HSE06@PBE gives the GaIn2P3(010) surface (Imm2, No. 44) (film thickness 12.1 Å) a computed VBM–CBM gap of 1.87 eV.
In experiments on W0.5Mo0.5S2 (alloy, P63/mmc), the optical gap is 1.87 eV (1 layer, reflectance contrast at room temperature). PBE0@PBE gives a nanosheet of ordered W0.5Mo0.5S2 (Cm, No. 8) (2-layer slab) a computed VBM–CBM gap of 2.47 eV.